First-principles data

PET-OMat-S (machine-learned potential) predicts that wurtzite CdTe (space group P6$_3$mc) has a volume of 36.4 Å³ per atom. In the lab, CdTe (F-43m) shows a volume of 34.01 Å³/atom (diffraction).